Computed values

| Formula | Space group | System | Method | Remark | Result | observed |
|---|---|---|---|---|---|---|
| CsRb3H4 | Pm-3m | neutral Rb interstitial, 32-atom cell, from the pure elements | SCAN | doubtful: it includes the strain energy of another functional's geometry | formation energy 2.32 eV | - |
| Ni2Pd | P-3m1 | (11-20) surface, 5.2 Å thick | PET-OMat-S (machine-learned potential) | - | surface energy 1.90 J/m2 | - |
| Mg4SnGeSi2N8 | P1 | - | DFT-PBE | - | calculated band gap 2.65 eV | - |
| AlMo2WN4 | Cm | (010) surface, 7.7 Å thick | DFT-PBE | - | surface energy 1.25 J/m2 | - |
| ZrTiSi2 | P21/m | (100) surface, 15.4 Å film | DFT-PBEsol | - | surface energy 2.03 J/m2 | - |
| beta-SnF2 | - | (001) surface, 16.3 Å thick | DFT-PBEsol | - | calculated smallest direct gap 3.820 eV | - |
| GaTe | - | Br-for-Te substitution in a sheet, substitution level 1/18 | PET-OMat-S (machine-learned potential) | - | substitution energy -0.16 eV | - |
| r-BN | R3m | sheet, 2 layers | HSE06@PBE | - | calculated band gap 5.72 eV | BN (R3m): optical gap 6.15 eV (film, 1 layer, 4 K, deep-UV reflectance contrast) |
| BaTeO4 | I41/a | - | DFT-PBEsol | doubtful | hole mass (harmonic mean over directions) 3.041 m_e | - |
| Nb2Y3La3O14 | C2 | - | rSCAN | doubtful: it includes the strain energy of another functional's geometry | formation energy -3.67 eV/atom | - |
| TiCuAl3 | P3m1 | - | DFT-PBEsol | - | lowest optical phonon at the zone centre (negative if imaginary) 133.3 cm⁻¹ | - |
| Sn2Cd2Ni3 | C2/m | - | DFT (LDA) | doubtful: it includes the strain energy of another functional's geometry | formation energy -0.03 eV/atom | - |
| ordered Sb2Se0.5S0.5Te2 | - | 2D slab | DFT-PBEsol | doubtful | ionization potential 5.60 eV | - |
| Ni3Co3FePt | C2/m | - | PET-OMat-S (machine-learned potential) | - | formation energy -0.04 eV/atom | - |
| Au | Im-3m | (111) surface, 16.2 Å thick | DFT (LDA) | - | density of states within about 0.2 eV of the Fermi level 0.241 states/eV per atom | - |
| MoSeTe | Pm | sheet, 2 layers | PBE+D3(BJ) | doubtful | electron affinity 3.88 eV | - |